Crystal & Symmetry & Theory & Result & experiment \\
\hline
TbTl & Pm-3m & r2SCAN & atomic volume 27.0 Å³ per atom & volume 26.58 Å³/atom (diffraction) \\
La2NiSi2 & C2/m & HSE06 & theoretical energy gap 0.00 eV & - \\